Simulation summary

## B1 GaP
AM05 results
theoretical energy band gap: 0.00 eV
measured: GaP (F-43m): band gap = 2.24 eV (p-type)

## triclinic Bi$_2$Sb$_4$Se$_9$ [P$\bar{1}$, triclinic]
DFT-LDA results
remark: doubtful: it includes the strain energy of another functional's geometry
formation energy: -0.31 eV atom⁻¹

## rhombohedral Ba$_2$BiLaO$_6$ [R$\bar{3}$, rhombohedral]
r2SCAN meta-GGA results
remark: doubtful
hole eff. mass (directional harmonic avg.): 1.443 m₀

## trigonal CGe$_4$Si$_7$ [P3m1, trigonal], +0.75% (0001) biaxial strain
DFT-LDA results
energy relative to the unstrained structure: 1.343 meV per atom
average in-plane stress (tensile positive): 1.524 GPa

## monoclinic AsIr$_2$S$_2$Sb [P2$_1$, monoclinic]
HSE06 hybrid DFT results
shortest Ir–neighbor distance in the first coordination shell: 2.385 Å
maximum distance from Ir to its first-shell neighbors: 2.551 Å

## tetragonal AlFe$_2$GaRh$_2$Ti$_2$ [P$\bar{4}$m2, tetragonal]
r2SCAN meta-GGA results
a: 4.190 Å
c lattice constant: 5.927 Å
theoretical density: 8.139 g/cm³
mean nearest-neighbour distance: 2.562 Å
shortest Rh–neighbor distance in the first coordination shell: 2.558 Å
maximum distance from Rh to its first-shell neighbors: 2.574 Å

## hexagonal Ni$_3$Sb [P6$_3$/mmc, hexagonal]
r2SCAN meta-GGA results
elastic tensor component C$_{33}$: 287.1 GPa
elastic tensor component C$_{44}$: 52.09 GPa
Voigt-Reuss-Hill Poisson ratio ν$_{VRH}$: 0.347
longitudinal wave speed c$_L$ in a polycrystal: 5.246 km/s
transverse acoustic velocity v$_T$ in polycrystalline form: 2.538 km/s
Debye temperature Θ$_D$ from the average sound velocity: 365.3 K

## hexagonal C$_2$Hf$_2$SSeZr$_2$ [P$\bar{6}$m2, hexagonal], P$\bar{6}$m2-type order, 32% pairs of dissimilar atoms
DFT (PBEsol) results
mean density of states in a window of roughly ±0.4 eV centred on E$_F$: 0.199 states/eV per atom

## tetragonal Ba$_2$MoO$_6$Pb [I4/m, tetragonal]
optB88-vdW results
hole eff. mass (directional harmonic avg.): 0.386 m₀

## trigonal KO$_6$OsW [P312, trigonal]
DFT (PBEsol) results
average volume per atom: 15.5 Å³ per atom

## C14H12Br4 [P-1], at 1 GPa
rVV10 results
effective mass of electrons: 0.88 m₀

## trigonal Mg$_2$O$_4$Sn [P$\bar{3}$m1, trigonal]
DFT (PBEsol) results
static dielectric constant κ: 13.6
measured: Mg2O4Sn (alloy, Fd-3m): static permittivity = 7.6 (microwave cavity)

## trigonal IrLiMnO$_6$ [P312, trigonal]
DFT (PBEsol) results
remark: doubtful
mean density of states in a window of roughly ±0.4 eV centred on E$_F$: 0.537 states/eV per atom
spin polarisation near the Fermi level: -3.17 %
largest local spin magnetic moment μ$_{spin}$: 2.113 μ_B

## tetragonal CrO$_2$Sr [P4/mmm, tetragonal], +2% (100) biaxial strain
r2SCAN meta-GGA results
average volume per atom: 14.1 Å³ per atom

## CuGa2SbS2 [I-4m2]
DFT (PBEsol) results
bulk modulus K: 69 GPa

## hexagonal BiLaNi [P6$_3$/mmc, hexagonal]
HSE06 hybrid DFT results
remark: doubtful: it includes the strain energy of another functional's geometry
formation energy: -0.81 eV atom⁻¹